Calculated properties

compound	space group	functional	result	experimental value
triclinic C15H15Br2NO4	P-1, no. 2	r2SCAN+rVV10	N-site Vzz -6.52 ×10²¹ V/m²; asymmetry parameter of the electric field gradient at N 0.10; absolute value of the nuclear quadrupole coupling constant of nitrogen 3.22 MHz; maximum nitrogen nuclear quadrupole resonance (NQR) frequency 2.50 MHz	-
orthorhombic ScRuB4	Pbam, no. 55	DFT-r2SCAN	Sc-site Vzz 1.19 ×10²¹ V/m²; asymmetry parameter of the electric field gradient at Sc 0.91; absolute value of the nuclear quadrupole coupling constant of scandium 6.31 MHz; maximum scandium nuclear quadrupole resonance (NQR) frequency 1.23 MHz; Ru-site Vzz 3.67 ×10²¹ V/m²; asymmetry parameter of the electric field gradient at Ru 0.73	-
monoclinic Y2AuGa	P2_1/m, no. 11	DFT-r2SCAN	Ga-site Vzz -3.06 ×10²¹ V/m²; asymmetry parameter of the electric field gradient at Ga 0.98; absolute value of the nuclear quadrupole coupling constant of gallium 12.6 MHz; maximum gallium nuclear quadrupole resonance (NQR) frequency 7.26 MHz	-
monoclinic Tl2Ag2USe4	C2/m, no. 12	r2SCAN+rVV10	Tl-site Vzz 3.33 ×10²¹ V/m²; asymmetry parameter of the electric field gradient at Tl 0.98; Ag-site Vzz -1.45 ×10²¹ V/m²; asymmetry parameter of the electric field gradient at Ag 0.40	-
tetragonal Sc2Ag	I4/mmm, no. 139	DFT-r2SCAN	Sc-site Vzz 0.51 ×10²¹ V/m²; asymmetry parameter of the electric field gradient at Sc 0.00; absolute value of the nuclear quadrupole coupling constant of scandium 2.74 MHz; maximum scandium nuclear quadrupole resonance (NQR) frequency 0.587 MHz; Ag-site Vzz -4.85 ×10²¹ V/m²; asymmetry parameter of the electric field gradient at Ag 0.00	-
tetragonal Ti5Ru4In	P4/mmm, no. 123	DFT-r2SCAN	In-site Vzz -0.70 ×10²¹ V/m²; asymmetry parameter of the electric field gradient at In 0.00; absolute value of the nuclear quadrupole coupling constant of indium 13.1 MHz; maximum indium nuclear quadrupole resonance (NQR) frequency 2.18 MHz	-
trigonal SrMgZn2Al2	P-3m1, no. 164	DFT-r2SCAN	Sr-site Vzz -0.94 ×10²¹ V/m²; asymmetry parameter of the electric field gradient at Sr 0.00; absolute value of the nuclear quadrupole coupling constant of strontium 6.91 MHz; maximum strontium nuclear quadrupole resonance (NQR) frequency 1.15 MHz; Mg-site Vzz -0.02 ×10²¹ V/m²; Zn-site Vzz 4.66 ×10²¹ V/m²	-
orthorhombic Rb2MgH4	Pnma, no. 62	DFT-r2SCAN	Mg-site Vzz 0.46 ×10²¹ V/m²; asymmetry parameter of the electric field gradient at Mg 0.65; absolute value of the nuclear quadrupole coupling constant of magnesium 2.21 MHz; maximum magnesium nuclear quadrupole resonance (NQR) frequency 0.620 MHz	-
NiIr3Ga4	I4/mmm	DFT-r2SCAN	Ni-site Vzz -0.96 ×10²¹ V/m²; asymmetry parameter of the electric field gradient at Ni 0.00; absolute value of the nuclear quadrupole coupling constant of nickel 3.76 MHz; maximum nickel nuclear quadrupole resonance (NQR) frequency 1.88 MHz; Ga-site Vzz -2.43 ×10²¹ V/m²; asymmetry parameter of the electric field gradient at Ga 0.81	-
triclinic C11H9F3RuS	P-1, no. 2	r2SCAN+rVV10	Ru-site Vzz 11.4 ×10²¹ V/m²; asymmetry parameter of the electric field gradient at Ru 0.17; absolute value of the nuclear quadrupole coupling constant of ruthenium 127 MHz; maximum ruthenium nuclear quadrupole resonance (NQR) frequency 37.9 MHz; S-site Vzz -28.8 ×10²¹ V/m²; asymmetry parameter of the electric field gradient at S 0.64	-
cubic Li3TlPa4S12	Im-3, no. 204	DFT-r2SCAN	Li-site Vzz 0.172 ×10²¹ V/m²; asymmetry parameter of the electric field gradient at Li 0.09; absolute value of the nuclear quadrupole coupling constant of lithium 0.166 MHz; maximum lithium nuclear quadrupole resonance (NQR) frequency 0.083 MHz; Tl-site Vzz 0.00 ×10²¹ V/m²; Pa-site Vzz 0.67 ×10²¹ V/m²	-
corundum (aluminium oxide)	-	DFT-r2SCAN	Al-site Vzz 0.54 ×10²¹ V/m²; asymmetry parameter of the electric field gradient at Al 0.00; absolute value of the nuclear quadrupole coupling constant of aluminum 1.92 MHz; maximum aluminum nuclear quadrupole resonance (NQR) frequency 0.576 MHz; O-site Vzz -3.87 ×10²¹ V/m²; asymmetry parameter of the electric field gradient at O 0.51	quadrupole coupling = 2.4 MHz (for Al, for ²⁷Al, by nuclear magnetic resonance, on a single crystal)
monoclinic Pd8Au2Ge	C2/m, no. 12	DFT-r2SCAN	Ge-site Vzz 5.88 ×10²¹ V/m²; asymmetry parameter of the electric field gradient at Ge 0.63; absolute value of the nuclear quadrupole coupling constant of germanium 27.9 MHz; maximum germanium nuclear quadrupole resonance (NQR) frequency 4.50 MHz	-
Cs2AgTaSe4	Fddd	r2SCAN+rVV10	Cs-site Vzz 1.87 ×10²¹ V/m²; asymmetry parameter of the electric field gradient at Cs 0.29; absolute value of the nuclear quadrupole coupling constant of cesium 0.155 MHz; maximum cesium nuclear quadrupole resonance (NQR) frequency 0.033 MHz; Ag-site Vzz -4.56 ×10²¹ V/m²; asymmetry parameter of the electric field gradient at Ag 0.21	-
tetragonal ZrTiSnO6	P4_2nm, no. 102	DFT-r2SCAN	Zr-site Vzz 7.70 ×10²¹ V/m²; asymmetry parameter of the electric field gradient at Zr 0.16; absolute value of the nuclear quadrupole coupling constant of zirconium 32.8 MHz; maximum zirconium nuclear quadrupole resonance (NQR) frequency 9.78 MHz; Ti-site Vzz 2.01 ×10²¹ V/m²; asymmetry parameter of the electric field gradient at Ti 0.88	-
tetragonal MnPt15In4	P4/mmm, no. 123	DFT-r2SCAN	Mn-site Vzz -0.35 ×10²¹ V/m²; asymmetry parameter of the electric field gradient at Mn 0.00; absolute value of the nuclear quadrupole coupling constant of manganese 2.82 MHz; maximum manganese nuclear quadrupole resonance (NQR) frequency 0.847 MHz	-